Computed values

Pt1 Si2 Ti1 (space group Pmc21, #26), (010)-oriented surface, 4.7 Å thin film | LDA (remark: doubtful: it includes the strain energy of another functional's geometry) | surface energy per unit area: 1.61 J m-2
ordered Hf0.5Zr0.25Ti0.25O2 (space group P1, #1) | PBEsol | average bond length from Zr to its 7 closest atoms: 2.137 Å
ordered Zn0.25Cd0.75O (space group P-43m, #215) | PBE | lattice parameter along the a axis: 4.999 Å
rock-salt scandium(III) nitride, (110)-oriented surface, 12.7 Å thin film | MACE-MPA-0 (machine-learned potential) | surface energy per unit area: 2.54 J m-2
ordered Hf0.5Zr0.5Si (space group P21/c, #14), (100)-oriented surface, 12.2 Å thin film | r2SCAN+SOC | work function φ: 4.35 eV
wurtzite aluminium nitride, (10-10)-oriented surface, 13.5 Å thin film | HSE06+D3(BJ)-ATM | EA: 2.43 eV; vs experimental value: AlN (wurtzite, P63mc): electron affinity = 1.9 eV (298 K)
Li3 Te3 Tl1 (space group Pm-3m, #221) | PBE | lattice parameter along the a axis: 6.024 Å
C11b CuZr2, (110)-oriented surface, 11.3 Å thin film | PBEsol | surface energy per unit area: 1.91 J m-2
Rh2O3 (space group R-3c) | PBEsol | lattice parameter along the a axis: 5.118 Å | lattice constant c: 13.84 Å | volumetric mass density: 8.053 g/cm3 | mean nearest-neighbor separation: 2.025 Å | minimum nearest-neighbour distance: 2.025 Å; vs experimental value: a = 5.108, c = 13.81 Å (powder), density = 8.2 g/cm³ (hexagonal, 298 K)
ordered Ga0.6Al0.4P (space group R3m, #160), (11-20)-oriented surface, 5.8 Å thin film | PET-OMAD-S+D3(BJ) (machine-learned potential) | surface energy per unit area: 1.27 J m-2
titanium disulphide, Al_Ti defect in a sheet, x_Al = 25% | SCAN (remark: doubtful) | DOS near EF (about ±0.4 eV): 0.225 states/eV per atom
Li2 Sn5 (space group P4/mbm, #127), (100)-oriented surface, 5.1 Å thin film | r2SCAN | DOS near EF (about ±0.2 eV): 0.408 states/eV per atom
Al1 Pb1 (space group P4/mmm, #123) | PBEsol | orientationally averaged unscreened plasma frequency: 10.45 eV | unscreened plasma energy in the basal plane: 10.57 eV | ħω_p,c: 10.19 eV | directionally averaged resistivity–mean free path product: 6.583 10⁻¹⁶ Ω m² | in-plane ρλ product: 6.497 10⁻¹⁶ Ω m² | ρλ along the c-axis: 6.761 10⁻¹⁶ Ω m²
ordered Ge1.5Sn1.5N4 (space group Pm, #6) | PBE (remark: doubtful) | orientationally averaged effective hole mass (harmonic average): 1.613 m_e
Ga3AlO6 (space group R3), neutral Ga vacancy (site 3 of 3), 40-atom cell | r2SCAN | average nearest-neighbor outward relaxation at the defect site: 0.149 Å | largest displacement magnitude among host-lattice atoms: 0.219 Å
Mo3 Re1 S8 (space group Pmm2, #25), Br_S defect (site 1 of 4), x_Br = 12.5% | vdW-DF-cx | DOS near EF (about ±0.4 eV): 0.447 states/eV per atom
yttrium orthotantalate (space group I-4m2, #119), (100)-oriented surface, 8.0 Å thin film | SCAN | ionisation energy: 6.88 eV
Hf1 O9 Sn1 Sr3 Ti1 (space group Amm2, #38) | MACE-MPA-0+D3(BJ) (machine-learned potential) | formation energy: -3.15 eV atom⁻¹
Pt6 S1 Te5 (space group Cm, #8) | PET-MAD-S 1.6 (machine-learned potential) | lowest zone-centre optic mode frequency (negative when imaginary): 70.02 cm^-1
BiSbSeTe2 (space group C2/m), sheet, 1 layer | HSE06@PBE | EA: 4.15 eV
monoclinic InSe (space group C2/m), sheet, 3 layers | r2SCAN+D3(BJ) | ionisation energy: 5.65 eV
ordered In0.4Ga0.6As (space group Cm, #8) | r2SCAN | calculated ε(lowest unoccupied) − ε(highest occupied): 0.000 eV
Au1 Ca2 N1 (space group Cmcm, #63) | PBEsol+D3 | cell volume per atom: 18.8 Å3/atom; vs experimental value: volume = 19.89 Å³/atom (diffraction)
C40 tantalum disilicide, (0001)-oriented surface, 6.6 Å thin film | PBEsol | work function φ: 4.28 eV; vs experimental value: TaSi2 (P6222): work function = 4.71 eV (298 K)
Mg2SnSiN4 (space group I-4), neutral Sn vacancy, 32-atom cell, from the pure elements | PET-OMat-S+D3(BJ) (machine-learned potential) | defect formation energy: 7.82 eV
MoSn3S8 (space group R-3m), P substituting for S (next to 3 Sn), 1 in 16 | LDA (remark: doubtful: the average over energy may be far from the value at the Fermi level itself, and can even change the other way) | DOS near EF (about ±0.4 eV): 0.460 states/eV per atom
Ge2 Hf2 Ni1 Pt1 (space group R3m, #160) | SevenNet-0 (machine-learned potential) | bulk modulus B0: 140 GPa
CaC2-type barium dioxide, (001)-oriented surface, 13.8 Å thin film | PBE | ionisation energy: 4.38 eV
ordered Cd0.75Zn0.25Te0.25S0.75 (space group R3m, #160) | PET-MAD-S 1.6+D3(BJ) (machine-learned potential) | GH: 18.15 GPa | Young's modulus (Voigt–Reuss–Hill average): 49.35 GPa | Γ-point frequency of the computational cell's topmost phonon branch: 283.1 cm^-1 | energy relative to the composition-weighted average of Cd3ZnTe4 and Cd3ZnS4 in their P-43m forms: 34.81 meV/atom | ν (Hill average): 0.359 | longitudinal sound velocity vl (polycrystalline): 4.031 km s⁻¹
Au1 Hf2, slab cut parallel to the (110) plane, thickness ≈ 9 Å, Zn substituted for the outermost Au | PBEsol (remark: doubtful) | first-neighbor distance from a substitutional site to the film's host atoms: 2.914 Å
ordered Bi4Te1.5Se1.5 (space group C2/m, #12) | PBEsol (remark: doubtful: it includes the strain energy of another functional's geometry) | formation energy: -0.19 eV atom⁻¹
SnGe3Si2N8 (space group Pm), neutral Ge vacancy (site 3 of 3), 28-atom cell | HSE06 | calculated largest gap near EF: 0.704 eV | calculated ε(lowest unoccupied) − ε(highest occupied): 0.419 eV | total magnetization of the cell: 4 μB | maximum local spin moment: 0.629 μB